DFT results

Within revTPSS, AlN is found to have a volume of 10.5 Å³/atom. As measured, it has a volume of 10.43 Å³/atom (diffraction).
Within PET-OMAD-S (machine-learned potential), Zr₄RhGe (I422) is found to have an elastic constant C44 of 48.87 GPa, a Poisson's ratio (Hill average) of 0.357, a longitudinal speed of sound in a polycrystal of 4.697 km/s, a transverse speed of sound in a polycrystal of 2.214 km/s and an elastic Debye temperature of 277.1 K.
Within revTPSS, La₂Al₃Ge (P6̄m2) is found to have a theoretical band gap of 0.00 eV.
K₂PdS₂ (Immm) was studied in GGA-PBEsol, where its static permittivity equals 9.7.
Within PET-OMat-S+D3(BJ) (machine-learned potential), BCl₃ (P6₃/m) is found to have a volume of 26.7 Å³/atom. As measured, it has a volume of 26.21 Å³/atom (diffraction).
CaCuZnAl (R3m) was studied in GGA-PBEsol, where its volume equals 19.6 Å³/atom.
Within r2SCAN+D3(BJ)-ATM, InSbF₆ (C2/m) (shear strain of +1.5% between the [100] and [010] directions) (remark: doubtful: the cells may differ in a second way, such as a distortion that only some of them made, so their differences needn't come from the stated change) is found to have a theoretical band gap of 3.45 eV.
Within HSE03, PdZn₅ (P6̄2m) is found to have a volume of 14.5 Å³/atom.
Within LDA, B1 ScN (under uniaxial strain of +4.5% in the [111] direction) (remark: without LO-TO splitting) is found to have a top optical phonon of 298 cm-1. When ScN (Fm-3m) is measured, the highest zone-centre phonon is 340.7 cm⁻¹ (film, spectroscopic ellipsometry).
Ga₂AlBP₄ (Amm2) (under uniaxial strain of -4.5% in the [010] direction) was studied in DD-RSH-CAM, where its theoretical smallest direct gap equals 1.455 eV.
TaNbW₂C₃ (R3m) was studied in r²SCAN, where its phonon-limited resistivity at 300 K equals 52.3 μΩ cm.
Within GGA-PBEsol, YGe3 (Cmcm) (+2.4% biaxial strain in the (010) plane) is found to have a longest distance from Y to its first shell of neighbours of 3.211 Å and a strain normal to the (010) plane of -1.608 %.